How well do first-principles methods describe C12H6N4 (P-1)?

Volume
- lab: 10.86 Å³/atom (150 K, diffraction)
- calculated, r²SCAN+rVV10: 10.29 Å³/atom